First-principles data

With RPBE, we obtain for cubic Co-Ni-Fe compound Co₃NiFe₈ in Pm-3m a density of states within about 0.4 eV of the Fermi level of 0.852 states/eV per atom, a spin polarisation near the Fermi level of -57.95 % and a largest spin moment on one atom of 2.710 μB.

Calculations on C_Ge (site 2 of 2) in monoclinic GeSi₆ in Cm (1/6 substitution) with PET-MAD-S 1.6 (machine-learned potential) yield a substitution energy of 1.19 eV.

Calculations on a 2D slab of rhombohedral BiSbSeTe₂ in R3m (N = 2 layers) with PBE+D3(BJ) yield a hole mass (harmonic mean over directions) of 0.293 m_e.

With PBE, we obtain for rhombohedral CdPbSSe in R3m an energy of formation of -0.52 eV/atom.

Calculations on neutral Va_Ga (site 1 of 3) in monoclinic ordered Ga₀.₅Al₀.₅N in Cm (supercell of 36 atoms) with r2SCAN+D3(BJ)-ATM yield a net spin moment of the cell of 3 μB and a largest spin moment on one atom of 0.506 μB.

Calculations on a thin film exposing the (001) face of lead selenide (PbSe) (approx. thickness 9 Å, Sn instead of the outermost Pb) with SCAN yield a calculated smallest direct gap of 0.367 eV.

With PBE, we obtain for tetragonal Fe2B in I4/mcm a density of states within about 0.2 eV of the Fermi level of 0.783 states/eV per atom, a spin polarisation near the Fermi level of -15.12 % and a largest spin moment on one atom of 1.827 μB. In the lab, it shows an ordered moment of 1.9 μB (tetragonal CuAl2-type, for Fe).

With HSE06@PBE, we obtain for the (001) surface plane of B1 BaO (11.0 Å slab) a calculated smallest direct gap of 3.460 eV. In the lab, bulk BaO (NaCl type, Fm-3m) shows a smallest direct gap of 3.98 eV (single crystal, 2 K, direct gap at X point).

Calculations on the (010) surface of Hf2Ti7 in Amm2 (13.6 Å film) with LDA yield a mean distance to the nearest neighbour of 2.657 Å, a distance between the film's outermost nuclei of 11.33 Å and a shortest distance between two atoms of 2.532 Å.

Calculations on monoclinic In₆P₂SbAs₃ in Pm with HSE06+D4 yield a calculated band gap of 0.28 eV.

Calculations on the (101) surface plane of tetragonal barium iridium phosphide (BaIr₂P₂) in I4/mmm (3.8 Å slab) with PBE yield a density of states within about 0.2 eV of the Fermi level of 1.041 states/eV per atom.

With LAK, we obtain for neutral Va_C (site 1 of 8) in trigonal TiSiC₂ in P3m1 (supercell of 48 atoms) a net spin moment of the cell of 2 μB and a largest spin moment on one atom of 0.302 μB.

Calculations on BaPbHf2O6 in I4mm with SevenNet-l3i5 (machine-learned potential) yield an energy of formation of -2.97 eV/atom.

With PBEsol, we obtain for epsilon-Sn₂Au a lattice constant a of 6.930 Å, a lattice constant b of 7.028 Å, a lattice constant c of 11.83 Å, a density of 10.02 g/cm³, a mean distance to the nearest neighbour of 2.737 Å and a shortest distance between two atoms of 2.733 Å. Experiment gives Sn2Au (Pbca) a = 6.86 Å (oP24, on the paper's own axes) and a density of 10.07 g/cm³ (ε, orthorhombic).

Calculations on the (010) surface plane of monoclinic GaInPAs in Cm (8.2 Å slab) with PBE+D3 (remark: doubtful: it includes the strain energy of another functional's geometry) yield a surface energy of 0.60 J/m2.

Calculations on neutral Va_Sn in rutile SnO₂ (Sn-rich limit, 24-atom supercell) with PBE yield a defect formation energy of 11.58 eV.

With PBE+D3(BJ), we obtain for Te_Se in orthorhombic ordered MoS₁.₅Se₀.₅ in Pmm2 (1/4 substitution) a lattice constant a of 3.191 Å, a lattice constant b of 12.40 Å, a lattice constant c of 5.520 Å, a mean distance from the doped site to its 3 nearest neighbours of 2.688 Å and a change in volume per atom of 1.777 %.

Calculations on a sheet of NbWS4 in Cm (3 layers) with PBE+D3(BJ) yield a density of states within about 0.2 eV of the Fermi level of 0.474 states/eV per atom.

Calculations on Ta2Si in I4/mcm with MACE-MPA-0 (machine-learned potential) yield an energy of formation of -0.57 eV/atom. Measurements on Ta2Si (I4/mcm) find a formation enthalpy of -30.7 kcal/mol (298 K).

With PBE+D3(BJ), we obtain for a sheet of GaS in P63mc (3 layers) an ionization energy of 5.78 eV. Measurements on GaS (P63/mmc) find an ionisation energy of 6.5 eV (ultraviolet photoemission in ultrahigh vacuum).

Calculations on orthorhombic iridium nickel germanide (IrNiGe₂) in Pmn2₁ with PBE yield a density of states within about 0.2 eV of the Fermi level of 0.193 states/eV per atom.

With PBE, we obtain for tetragonal Ga₂AsN in P-4m2 a volume of 17.1 Å³/atom.

Calculations on monoclinic ordered Sr₀.₆Ca₀.₄O in C2/m with PBE yield a hole mass (harmonic mean over directions) of 0.815 m_e.

Calculations on hexagonal tantalum vanadium niobium nitride (TaVNb₄N₆) in P-62m with PBEsol yield an energy of formation of -1.35 eV/atom.